First-principles data

Crystal  Symmetry  System  lab value  Theory  Remark  Result
YSc5WO12  P1  -  -  DFT-PBEsol  -  theoretical energy band gap 3.2 eV
ordered MgSi0.5Ge0.5P2  I-4  -  -  SG4  -  direction-averaged hole mass mh (harmonic mean) 0.339 m_0; Voigt–Reuss–Hill shear modulus 29.07 GPa; E_VRH 76.98 GPa; elastic stiffness constant C11 117.4 GPa; elastic stiffness constant C12 54.63 GPa
Ba2CuZnO4  P4/mmm  -  -  DFT-r2SCAN  without LO-TO splitting  ω_max(Γ) 772 1/cm
ordered Mo0.5W0.5Ni4  P4/m  -  -  LDA (VWN)  -  theoretical energy band gap 0.0 eV
NaTlFe2O4  C2  -  -  DFT-r2SCAN  doubtful: it relaxed to a cell whose proportions differ from the given one's by over 8%  E_f -1.4 eV/atom
ScCuNiSn  F-43m  -  -  DFT-HSE06  without LO-TO splitting  ω_max(Γ) 240 1/cm
Ba2MnZn2As2O2  I4/mmm  -  -  DFT-HSE06  -  mean density of states in a window of roughly ±0.2 eV centred on EF 0.032 states/eV per atom; spin polarisation near the Fermi level 53.12 %; largest local spin magnetic moment μ_spin 4.309 μ_B
ZnCrO3  R-3  -  -  DFT-HSE06  -  E_f -1.6 eV/atom
IrCoNi2Si2  P4mm  lattice parameters set to IrPdNi2Si2 values  -  DFT-PBEsol  -  mean density of states in a window of roughly ±0.2 eV centred on EF 1.012 states/eV per atom; spin polarisation near the Fermi level -56.39 %; largest local spin magnetic moment μ_spin 0.834 μ_B
SnZrCl6  R-3  -  -  DFT-r2SCAN  -  CBM effective mass 0.70 m_0
Ti2Sn2Te3SSe4  P1  +1.2% shear strain between [010] and [001]  -  PBEsol0  -  theoretical minimum direct band gap 1.758 eV
B2PSb  R3m  +1% uniaxial strain along [0001]  -  DFT (LDA)  -  energy relative to the unstrained structure 1.389 meV atom⁻¹; uniaxial stress (tension positive) 3.030 GPa
TaHfRu6  P4/mmm  -  -  DFT-r2SCAN  -  calculated density 13.54 g/cm3; mean nearest-neighbour (NN) spacing 2.727 Å; lattice parameter a 3.897 Å; unit cell dimension c 7.800 Å; mean Hf-site bond distance (CN = 12) 2.783 Å
high-temperature tetragonal niobyl phosphate  -  -0.8% equibiaxial strain in (100)  -  DFT-r2SCAN  -  energy relative to the unstrained structure 1.238 meV atom⁻¹; average of the two in-plane principal stresses (tension taken as positive) -2.090 GPa
φ-AgIn2  I4/mcm  -3% equibiaxial strain in (110)  unstrained AgIn2 (I4/mcm): volume 22.17 Å³/atom (diffraction)  PET-OMAD-S (machine-learned potential)  -  volume per atom 21 Å³/atom
ordered Mg0.5Hg0.5S  I-42d  -  -  GAM  -  volume per atom 25 Å³/atom